Simulation summary

| Formula | Symmetry | observed | Functional | Atomic volume [Å^3/atom] |
|---|---|---|---|---|
| orthorhombic Na2LiCuTe2 | Ibam | - | DFT (PBE) | 24.0 |
| hexagonal LiTi5Sb3 | P6_3/mcm | - | r2SCAN meta-GGA | 17.9 |
| monoclinic LiCoAsO4 (lithium cobalt arsenate) | P2_1/c | - | HSE06 hybrid DFT | 10.9 |
| trigonal NbRu3Sn2 | P-3m1 | - | DFT (PBE) | 16.6 |
| cubic perovskite BaPaO3 | - | - | r2SCAN meta-GGA | 18.1 |
| tetragonal Mn2Co3NiGe2 | I-42d | - | DFT (PBE) | 12.0 |
| tetragonal Li2TeO4 (lithium tellurate) | P4_122 | volume 10.82 Å³/atom (diffraction) | r2SCAN meta-GGA | 10.8 |
| tetragonal NiCr2S4 | I4_1md | - | r2SCAN meta-GGA | 17.1 |
| AgAlSiS4 | Pc | - | r2SCAN meta-GGA | 21.4 |
| monoclinic Pb3SnO2F4 | P2_1/m | - | DFT (PBE) | 20.1 |
| BaRu2B2 | I4/mmm | - | r2SCAN meta-GGA | 18.1 |
| Rb2MnF5 | P4/mmm | - | DFT (PBE) | 20.1 |